DFT results

We ran r²SCAN+rVV10 on monoclinic Sn3SeS3 (#11) and found that its spectral reflectance R(λ) at 450 nm is 39 %, its spectral reflectance R(λ) at 550 nm is 36 %, its spectral reflectance R(λ) at 633 nm is 35 % and its spectral reflectance R(λ) at 650 nm is 34 %.
We ran r²SCAN+rVV10 on rhombohedral UY3K4S8 (#166) and found that its U spin moment magnitude (with SOC) is 2.38 Bohr magnetons.
We ran r²SCAN shifted to the HSE06 gap on orthorhombic Zn2CsAsH2 (#63) and found that its long-wavelength refractive index is 2.21, its high-frequency dielectric constant is 4.90, its real part of the complex refractive index at 589 nm is 2.34, its birefringence Δn at long wavelengths is 0.131, its birefringence at a wavelength of 589 nm is 0.165 and its V_d is 12.
When PtSnO4 (Cmmm) is calculated with r²SCAN, the m_e* along a is 0.19 m₀, the electron effective mass along the b axis is 0.40 m₀ and the electron m* (∥ c) is 0.41 m₀.
We ran r²SCAN+rVV10 on triclinic PtBaLi2Cl8 (#2) and found that its theoretical direct band gap with SOC is 1.80 eV.
We ran r²SCAN+rVV10 on monoclinic La2SrBa3Te6 (#12) and found that its 44 component of the elastic stiffness tensor in Voigt notation is 36.4 GPa, its 55 component of the elastic stiffness tensor in Voigt notation is 36.3 GPa, its 66 component of the elastic stiffness tensor in Voigt notation is 24.4 GPa, its 15 component of the elastic stiffness tensor in Voigt notation is -16.3 GPa, its 25 component of the elastic stiffness tensor in Voigt notation is 16.3 GPa and its 35 component of the elastic stiffness tensor in Voigt notation is 0.0 GPa.
We ran r²SCAN on SrAg10Zn2 (Fmmm) and found that its 11 component of the elastic stiffness tensor in Voigt notation is 133 GPa, its 12 component of the elastic stiffness tensor in Voigt notation is 62.7 GPa, its 13 component of the elastic stiffness tensor in Voigt notation is 59.0 GPa, its 22 component of the elastic stiffness tensor in Voigt notation is 116 GPa, its 23 component of the elastic stiffness tensor in Voigt notation is 78.9 GPa and its 33 component of the elastic stiffness tensor in Voigt notation is 105 GPa.
We ran r²SCAN on orthorhombic CuEu2KS6 (#70) and found that its nearest-neighbour S–S distance is 2.09 Å, its nearest-neighbour Cu–S distance is 2.27 Å, its nearest-neighbour Eu–S distance is 2.81 Å and its nearest-neighbour K–S distance is 3.20 Å.
When hexagonal Cu9Mn3Nd2P7 (#174) is calculated with r²SCAN (remark: 4f moments left out), the d(log moment)/d(log volume) is 0.43 and the bulk modulus (K) is 116 GPa.
When tetragonal Ni9SiSb2 (#123) is calculated with r²SCAN, the partial DOS of Ni 3d states at E_F per eV and Ni atom is 0.67, the partial DOS of Si 3p states at E_F per eV and Si atom is 0.25, the partial DOS of Sb 5s states at E_F per eV and Sb atom is 0.018 and the partial DOS of Sb 5p states at E_F per eV and Sb atom is 0.51.
When hexagonal In2PtNiMg4 (#187) is calculated with r²SCAN, the imaginary part of the interband dielectric function at 0.5 eV is 43, the imaginary part of the interband dielectric function at 0.75 eV is 22, the imaginary part of the interband dielectric function at 1 eV is 14, the imaginary part of the interband dielectric function at 1.25 eV is 12, the imaginary part of the interband dielectric function at 1.5 eV is 20 and the imaginary part of the interband dielectric function at 2 eV is 21.
We ran r²SCAN+rVV10 on monoclinic C9H4FeN2O4 (#14) and found that its electron band mass is 13.00 m₀.
We ran r²SCAN on monoclinic PdHfSi (#11) and found that its enthalpy of formation is -0.97 eV per atom.
When tetragonal RhNi2MgC (#123) is calculated with r²SCAN, the ε′(633 nm) is -1.1 and the imaginary permittivity ε″ at 633 nm is 17.
We ran HSE on monoclinic CaSr5Te6 (#12) and found that its theoretical E_g (direct) is 3.04 eV, its theoretical E_g^SOC is 2.11 eV and its theoretical direct band gap with SOC is 2.83 eV.
We ran r²SCAN+rVV10 shifted to the HSE06 gap on orthorhombic MgAgRbS2 (#67) and found that its long-wavelength refractive index is 2.09, its high-frequency dielectric constant is 4.38, its real part of the complex refractive index at 589 nm is 2.18, its birefringence Δn at long wavelengths is 0.060, its birefringence at a wavelength of 589 nm is 0.071 and its V_d is 16.
We ran r²SCAN on orthorhombic Mo3W4V (#71) and found that its mean net atomic charge of V from Bader analysis is 0.82 e, its mean net atomic charge of W from Bader analysis is -0.19 e and its mean net atomic charge of Mo from Bader analysis is -0.02 e.
We ran r²SCAN+U shifted to the HSE06 gap on Sr6YMn(BO3)6 (P-1) and found that its refractive index (589 nm, 20° from c) is 1.72, its refractive index at 589 nm in a direction 32° from the b axis is 1.77 and its principal refractive index at 589 nm (52° from a) is 1.80.
When Bi3Mn2O7 (P21) is calculated with r²SCAN+U, the bulk-to-shear modulus ratio is 1.66, the longitudinal wave velocity is 3.32 km s⁻¹, the transverse speed of sound is 1.92 km s⁻¹, the mean acoustic wave velocity is 2.13 km s⁻¹, the Θ_D is 260 K and the amorphous limit of the lattice thermal conductivity is 0.67 W/(m·K).
We ran r²SCAN+U on monoclinic Ir4NiCa15O24 (#3) and found that its average QTAIM atomic volume of Ca is 11.6 Å3, its average QTAIM atomic volume of Ni is 10.6 Å3, its average QTAIM atomic volume of Ir is 11.5 Å3 and its average QTAIM atomic volume of O is 13.4 Å3.
When tetragonal BiLaCaBaO6 (#134) is calculated with r²SCAN shifted to the HSE06 gap, the absorption threshold for vertical transitions at α = 1 μm⁻¹ is 4.15 eV, the theoretical energy difference ΔE (absorption onset minus band gap) is 0.31 eV, the absorption threshold for vertical transitions at α = 10 μm⁻¹ is 4.38 eV, the α at 589 nm (direct transitions only) is 0.00 per μm and the maximum theoretical PV efficiency for a 0.5-micrometer-thick absorber (direct absorption only) is 0.0 %.
When orthorhombic CuCoSc3 (#69) is calculated with r²SCAN, the net spin moment is 0.00 μ_B/atom.
When 119Sn Mössbauer spectroscopy of rhombohedral Sn3YbCs4Se9 (#146) is calculated with r²SCAN+rVV10, the Sn Mössbauer shift δ (w.r.t. CaSnO3 or SnO2) is 1.67 mm/s, the quadrupole splitting ΔE_Q of Sn is -0.85 mm/s, the principal EFG component V_zz at the Sn site is 9.19 ×10²¹ V/m² and the asymmetry parameter η of the Sn EFG tensor is 0.88.
When tetragonal Ga4Ti2Lu (#139) is calculated with r²SCAN, the largest on-site spin moment (sphere-integrated) is 0.71 Bohr magnetons.
When triclinic C3H6N14O2 (#2) is calculated with r²SCAN+rVV10 shifted to the HSE06 gap, the refractive index (589 nm, 39° from c) is 1.59, the refractive index at 589 nm in a direction 34° from the b axis is 1.89 and the principal refractive index at 589 nm (36° from a) is 1.98.
When La2Pt6BSb (Cm) is calculated with r²SCAN, the average QTAIM atomic volume of La is 20.7 Å3, the average QTAIM atomic volume of Pt is 21.8 Å3, the average QTAIM atomic volume of B is 7.1 Å3 and the average QTAIM atomic volume of Sb is 18.5 Å3.
We ran HSE on Cs2RbCeF6 (P21/c) and found that its max. abs. magnetic moment per Ce atom (within atomic spheres) is 0.93 Bohr magnetons.
Experimentally, Ca3Na2Si6O16 (P-1) has a volume of 12.95 Å³/atom (diffraction). When devitrite (Ca3Na2Si6O16) is calculated with r²SCAN, the atomic volume is 13.3 Å^3/atom.
When tetragonal Cu3Pt12Ni (#123) is calculated with r²SCAN, the theoretical energy band gap is 0.00 eV.
When orthorhombic Ag6SrBa5 (#65) is calculated with r²SCAN, the atomic volume is 33.2 Å^3/atom.
We ran r²SCAN on orthorhombic GaRhPt2 (#69) and found that its DOS(E_F) is 0.63 per eV per atom.
We ran r²SCAN on orthorhombic SnZn6Ag6 (#71) and found that its partial DOS of Ag 4d states at E_F per eV and Ag atom is 0.034, its partial DOS of Zn 3d states at E_F per eV and Zn atom is 0.005, its partial DOS of Sn 5s states at E_F per eV and Sn atom is 0.088 and its partial DOS of Sn 5p states at E_F per eV and Sn atom is 0.40.